First-principles data

Calculations on AmV(PO4)2 (No. 12) with HSE06 hybrid DFT yield a calculated E_g of 2.67 eV. Calculations on Rb4AuCl3 (No. 65) with HSE06 hybrid DFT yield a calculated E_g of 3.98 eV. With HSE06 hybrid DFT, we obtain for SrAlSiH (No. 156) a calculated E_g of 1.14 eV. In experiments on SrAlSiH (P3m1), the band gap is 0.63 eV (powder, optical absorption). With HSE06 hybrid DFT, we obtain for Ba2Au2HgH6 (C2/m) a calculated E_g of 1.13 eV. Calculations on AgSeH (No. 39) with HSE06 hybrid DFT yield a calculated E_g of 1.74 eV. With HSE06 hybrid DFT, we obtain for CsAgSeBr6 (No. 149) a calculated E_g of 2.60 eV. With r²SCAN+U+rVV10, we obtain for RbHgMnBr5 (No. 15) a calculated E_g of 1.85 eV. With HSE06 hybrid DFT, we obtain for Ca5Al2Si3O14 (No. 15) a calculated E_g of 6.59 eV. Calculations on Rb3K(TeO3)2 (P-3m1) with HSE06 hybrid DFT yield a calculated E_g of 4.72 eV. With HSE06 hybrid DFT, we obtain for MnPtO4 (No. 14) a calculated E_g of 1.50 eV. With HSE06 hybrid DFT, we obtain for Li2MnCl6 (P21/c) a calculated E_g of 2.14 eV. Calculations on Bi2TeSe2 (R3m) with HSE06 hybrid DFT yield a calculated E_g of 0.80 eV. When Bi2TeSe2 (alloy, R-3m) is measured, the band gap is 0.25 eV (ARPES at 10-80 K). With HSE06 hybrid DFT, we obtain for CsNa2WBr8 (No. 2) a calculated E_g of 1.17 eV. With HSE06 hybrid DFT, we obtain for CdMnSnCl6 (No. 163) a calculated E_g of 3.80 eV. With r2SCAN meta-GGA, we obtain for LiSr2La2RuO8 (No. 44) a calculated E_g of 1.15 eV. Calculations on NaI·2H2O (No. 2) with HSE06 hybrid DFT yield a calculated E_g of 4.94 eV. Calculations on RbK2SbCl6 (No. 146) with HSE06 hybrid DFT yield a calculated E_g of 4.53 eV. Calculations on CaLaCuTeS2 (No. 63) with HSE06 hybrid DFT yield a calculated E_g of 1.46 eV. Calculations on ε-ferric oxide with HSE06 hybrid DFT yield a calculated E_g of 3.23 eV. As measured, Fe2O3 (Pna21) has a band gap of 2.1 eV (film, Tauc plot). With r2SCAN meta-GGA, we obtain for Pd2Cu5Ag (I4/mmm) a calculated E_g of 0.00 eV. With HSE06 hybrid DFT, we obtain for MnZrS3 (No. 11) a calculated E_g of 1.34 eV. With HSE06 hybrid DFT, we obtain for Ag3CoF6 (No. 71) a calculated E_g of 2.58 eV. With r²SCAN+U, we obtain for Tl2NiPu3O12 (P-1) a calculated E_g of 1.17 eV. Calculations on Ag4Cu6F19 (I23) with HSE06 hybrid DFT yield a calculated E_g of 0.79 eV. Calculations on NaTl3Ce2S6 (No. 12) with HSE06 hybrid DFT yield a calculated E_g of 1.51 eV. With HSE06 hybrid DFT, we obtain for CsMnTiOF5 (No. 74) a calculated E_g of 3.41 eV. With GW (G0W0 from r²SCAN), we obtain for Sn3GeO8 (No. 71) a calculated E_g of 3.37 eV. With r²SCAN+rVV10, we obtain for CsK2AgBr4 (Cmcm) a calculated E_g of 3.49 eV. With HSE06 hybrid DFT, we obtain for Cs6NpO6 (No. 148) a calculated E_g of 3.45 eV. Calculations on HgHI (No. 5) with r²SCAN+rVV10 yield a calculated E_g of 2.23 eV. With HSE06 hybrid DFT, we obtain for Rb8CmO6 (P-1) a calculated E_g of 1.69 eV. Calculations on KLi4Pd3F12 (Im-3) with r2SCAN meta-GGA yield a calculated E_g of 0.00 eV.